Simulation summary

At the DFT-LDA level, L12 NiPt3 (#221) shows a volume of 13.8 Å³ per atom. At the HSE06 hybrid DFT level, Y2ZnAl (#123) shows a volume of 23.2 Å³ per atom. According to r²SCAN+SOC, In3As2 (#164) has a volume of 26.6 Å³ per atom. At the DFT (PBEsol) level, Mn3Co4Ge (#139) shows a volume of 11.2 Å³ per atom. In experiments on unstrained LaTe2 (P4/nmm), the volume is 31.74 Å³/atom (diffraction). According to r2SCAN meta-GGA, lanthanum ditelluride (#12) (+0.75% uniaxial strain along [100]) has a volume of 37.4 Å³ per atom. According to r²SCAN+D3(BJ)-ATM, NbAu5 (P2/m) has a volume of 17.5 Å³ per atom. At the PET-OMAD-S (machine-learned potential) level, Cu2PtNi (#47) shows a volume of 12.1 Å³ per atom. At the CHGNet 0.3.0 (machine-learned potential) level, Sr2Mn2OTe2F2 (#139) (-0.5% uniaxial strain along [110]) shows a volume of 21.8 Å³ per atom. According to DFT (PBEsol), ordered Rb0.5Na0.5O3 (#12) has a volume of 15.1 Å³ per atom. At the DFT (PBEsol) level, La3Y3Bi3Te2Se (#8) (at 4 GPa) shows a volume of 28.9 Å³ per atom. At the MACE-MPA-0 (machine-learned potential) level, Zr2ZnSi (#123) shows a volume of 18.0 Å³ per atom. At the DFT (PBEsol) level, Fe2InB2 (#65) (remark: not the ground state) shows a volume of 10.1 Å³ per atom.